Simulation summary

tetragonal LaLuAl2O6 (lanthanum lutetium aluminum oxide) (space group I-42m, #121), at p = 1.5 GPa
functional: HSE06+D3(BJ)-ATM
computed E_g (direct): 5.374 eV

trigonal Ga2AlP2As (space group P3m1, #156)
functional: B3LYP
computed E_g (direct): 2.424 eV

tetragonal ordered HfSn0.5Si0.5O4 (space group I-4m2, #119), +3% (001) biaxial strain, out-of-plane dimension fixed
functional: PBE0
computed E_g (direct): 5.868 eV

trigonal Cs2CuScCl6 (cesium copper scandium chloride) (space group P-3m1, #164), -1.5% (11-20) biaxial strain
functional: GGA-PBE
computed E_g (direct): 1.589 eV

high tridymite (silica), at p = 6 GPa
functional: HSE06@PBE
computed E_g (direct): 7.283 eV
lab value: SiO2 (P42/mnm) at ambient pressure: optical gap = 8.75 eV (single crystal, 290 K, optical absorption threshold)

zinc-blende hafnium carbide (space group F-43m, #216)
functional: PBE0@PBE
remark: doubtful: the step to a band edge, which was taken from another method's bands, may not hold here
computed E_g (direct): 1.547 eV

trigonal PbZnSe2 (lead zinc selenide) (space group P3m1, #156)
functional: HSE
computed E_g (direct): 1.966 eV

cubic cadmium fluoride, +2% (111) biaxial strain, out-of-plane dimension fixed
functional: GW (G₀W₀@PBE)
computed E_g (direct): 5.861 eV
lab value: unstrained CdF2 (Fm-3m): smallest direct gap = 8.7 eV

MgSn3O4 (space group Cm)
functional: GW (G₀W₀@PBE)
computed E_g (direct): 1.879 eV

SnSi5C6 (space group Cm), -2% biaxial strain in the (001) plane
functional: revPBE
computed E_g (direct): 1.555 eV

hexagonal K3Cl2Br (space group P-6m2, #187)
functional: HSE
computed E_g (direct): 5.474 eV

tetragonal HgZnSnS4 (mercury zinc tin sulfide) (space group I-4, #82), uniaxial [110] strain of -3%
functional: HSE06@PBE
computed E_g (direct): 2.109 eV